monoclinic Cs2MnTe2 (C2/c), Rb_Cs center, 1 in 12 / HSEsol / calculated widest gap near the Fermi level 2.917 eV / calculated gap between filled and empty levels 2.917 eV / net spin moment of the cell 0.000 μB / largest spin moment on one atom 4.419 μB
trigonal molybdenum mononitride (P3m1), O_i^{0} center, 36-atom cell, N-rich / r2SCAN+rVV10 (remark: doubtful: it includes the strain energy of another functional's geometry) / formation energy 1.52 eV
trigonal CSi3(11-20) (P3m1), 5.1 Å film / DFT (LDA) (remark: doubtful: it includes the strain energy of another functional's geometry) / surface energy 1.22 J/m2
cubic cobalt sulfoantimonide (P213), Sb_S^{0} center, 24-atom cell, from the pure elements / PET-OMat-S (machine-learned potential) / formation energy 1.74 eV
tetragonal Si5C2Ge3(100) (I-4m2), 3.6 Å film / DFT (r2SCAN) (remark: doubtful: it includes the strain energy of another functional's geometry) / surface energy 0.85 J/m2
zinc-blende SiGe(110) (F-43m), 5.9 Å film, hydrogen-capped / DFT (r2SCAN) / electron affinity 3.06 eV
Si3C5 (P-43m) / DFT-PBEsol / bulk modulus 250 GPa
cubic carbon(110) (Fd-3m), 5.1 Å film, hydrogen-capped / DFT-PBE / calculated band gap 2.35 eV; vs measured: bulk C (diamond, Fd-3m): band gap = 5.5 eV
tetragonal FeCo2Pt3 (P4/mmm) / MACE-MPA-0 (machine-learned potential) / volume 13.7 Å³/atom
Ga5AlP3As3 (Pmm2), neutral Ga-on-P antisite (site 1 of 3), 24-atom cell / DFT-PBEsol / mean outward shift of the defect site's first shell of neighbours 0.074 Å / largest shift of a host atom 0.076 Å
monoclinic TiMoSi2 (P21/m) / DFT-PBEsol / formation energy -0.58 eV/atom
rhombohedral MgZnO2(11-20) (R3m), 4.9 Å film / rigid-ion Morse (force field) / surface energy 1.29 J/m2